Simulation summary

| Formula | Space group | Case | Theory | Remark | Result | lab value |
|---|---|---|---|---|---|---|
| 4H-copper | P63/mmc, No. 194 | (0001) slab, 6.3 Å film | PBE+D3 | doubtful | DOS near EF (about ±0.2 eV) 0.362 states/eV per atom | - |
| tetrataenite (NiFe) | - | - | PBEsol | - | DOS near EF (about ±0.2 eV) 0.644 states/eV per atom; average electron speed at the Fermi level 4.593 10⁵ m/s; spin polarization ratio near the Fermi energy -45.97 %; largest local magnetic moment (spin contribution) 2.624 Bohr magnetons | NiFe (alloy, Fm-3m): ordered moment = 2.6 μB (for Fe, neutron diffuse scattering) |
| L12 Fe3Pt | - | (111) slab, 4.2 Å film | WC | - | DOS near EF (about ±0.2 eV) 1.267 states/eV per atom; spin polarization ratio near the Fermi energy -61.58 %; largest local magnetic moment (spin contribution) 2.803 Bohr magnetons | - |
| TaNbN2 | Imm2, No. 44 | (100) slab, 5.9 Å film | r2SCAN | - | DOS near EF (about ±0.2 eV) 0.536 states/eV per atom | - |
| TaMoAs2I2 | Cm, No. 8 | nanosheet, 2 layers | rev-vdW-DF2 | - | DOS near EF (about ±0.2 eV) 0.407 states/eV per atom | - |
| Mo2VS4Se2 | Cm, No. 8 | nanosheet, 1 layer | r2SCAN | - | DOS near EF (about ±0.2 eV) 0.461 states/eV per atom | - |
| L21 LuAu2In | - | (110) slab, 9.8 Å film | PBEsol | - | DOS near EF (about ±0.2 eV) 0.549 states/eV per atom | - |
| NiCuAl | P3m1 | - | r2SCAN | - | DOS near EF (about ±0.2 eV) 0.425 states/eV per atom | - |
| Cu2Sb-type manganese aluminum germanide | - | (100) slab, 3.8 Å film | PBE | - | DOS near EF (about ±0.2 eV) 0.785 states/eV per atom; spin polarization ratio near the Fermi energy -41.57 %; largest local magnetic moment (spin contribution) 2.924 Bohr magnetons | - |
| MnFe2Co | P4mm, No. 99 | - | RPBE | - | DOS near EF (about ±0.2 eV) 0.688 states/eV per atom; average electron speed at the Fermi level 2.543 10⁵ m/s; spin polarization ratio near the Fermi energy 54.55 %; largest local magnetic moment (spin contribution) 2.584 Bohr magnetons | - |
| indium metal | - | slab cut parallel to the (001) plane, about 14 Å thick | PBEsol | - | DOS near EF (about ±0.2 eV) 0.485 states/eV per atom | - |
| rutile tungsten(IV) oxide | P42/mnm, No. 136 | (001) slab, 4.1 Å film | PBE | - | DOS near EF (about ±0.2 eV) 0.289 states/eV per atom | - |
| Zn2Al3 | Immm | (001) surface, 21.2 Å film | optB88-vdW | - | DOS near EF (about ±0.2 eV) 0.358 states/eV per atom | - |
| CrZnTe2 | R-3m, No. 166 | (11-20) slab, 3.9 Å film | LDA | not the ground state | DOS near EF (about ±0.2 eV) 0.418 states/eV per atom; spin polarization ratio near the Fermi energy 99.39 %; largest local magnetic moment (spin contribution) 3.634 Bohr magnetons | - |
| B1 hafnium(III) nitride | - | (001) slab, 6.8 Å film | PW91 | - | DOS near EF (about ±0.2 eV) 0.341 states/eV per atom | - |
| Ni3P2Cl2 | C2/m | (010) surface, 6.3 Å film | PBE | - | DOS near EF (about ±0.2 eV) 0.454 states/eV per atom | - |
| PtAuSn2 | P-3m1, No. 164 | - | PBEsol | - | DOS near EF (about ±0.2 eV) 0.469 states/eV per atom; average electron speed at the Fermi level 7.269 10⁵ m/s | - |
| yttrium(III) phosphide | Fm-3m, No. 225 | (001) slab, 16.8 Å film | LDA | - | DOS near EF (about ±0.2 eV) 0.109 states/eV per atom | - |
| fct iron platinum | - | (101) slab, 6.5 Å film | PBE | - | DOS near EF (about ±0.2 eV) 0.908 states/eV per atom; spin polarization ratio near the Fermi energy -51.33 %; largest local magnetic moment (spin contribution) 2.935 Bohr magnetons | - |
| Ta2NbC3 | P-3m1, No. 164 | - | rev-vdW-DF2 | - | DOS near EF (about ±0.2 eV) 0.302 states/eV per atom | - |
| ruthenium monoaluminide | - | slab cut parallel to the (110) plane, about 12 Å thick, with Mg for the outermost Al | PBEsol | - | DOS near EF (about ±0.2 eV) 1.046 states/eV per atom | - |
| Ca2SnGe | - | (010) film, about 9 Å thick (on the ordered crystal's own axes), with Ba for the outermost Ca | r2SCAN | - | DOS near EF (about ±0.2 eV) 0.545 states/eV per atom | - |
| barium monosilicide | Cmcm, No. 63 | (001) slab, 12.5 Å film | PBE | - | DOS near EF (about ±0.2 eV) 0.436 states/eV per atom | - |
| titanium | P6/mmm, No. 191 | (11-20) slab, 6.8 Å film | PBEsol | - | DOS near EF (about ±0.2 eV) 1.875 states/eV per atom | - |
| MnFe2 | P-3m1 | - | PBE | - | DOS near EF (about ±0.2 eV) 1.200 states/eV per atom; average electron speed at the Fermi level 2.800 10⁵ m/s; spin polarization ratio near the Fermi energy 51.96 %; largest local magnetic moment (spin contribution) 2.099 Bohr magnetons | - |
| Ta4SeS | P4mm | - | LDA | - | DOS near EF (about ±0.2 eV) 0.520 states/eV per atom | - |
| lanthanum tritelluride | Cmcm, No. 63 | nanosheet, 2 layers | PBE+D3 | doubtful | DOS near EF (about ±0.2 eV) 0.278 states/eV per atom | - |
| PdNiGe2 | Pmc21, No. 26 | (010) slab, 12.0 Å film | PBEsol | - | DOS near EF (about ±0.2 eV) 0.472 states/eV per atom | - |
| Ag3Al4 | R3m | (11-20) surface, 5.8 Å film | PBEsol | - | DOS near EF (about ±0.2 eV) 0.463 states/eV per atom | - |
| TaS2 | R-3m | sheet, 2 layers | PBE+D3(BJ) | - | DOS near EF (about ±0.2 eV) 0.483 states/eV per atom | - |
| CoNi2 | P-3m1 | (0001) surface, 6.0 Å film | r2SCAN | - | DOS near EF (about ±0.2 eV) 0.880 states/eV per atom; spin polarization ratio near the Fermi energy -67.74 %; largest local magnetic moment (spin contribution) 1.907 Bohr magnetons | - |
| silicon(IV) oxide | - | slab cut parallel to the (110) plane, about 12 Å thick, with Se for the outermost O | PBE | - | DOS near EF (about ±0.2 eV) 0.093 states/eV per atom | - |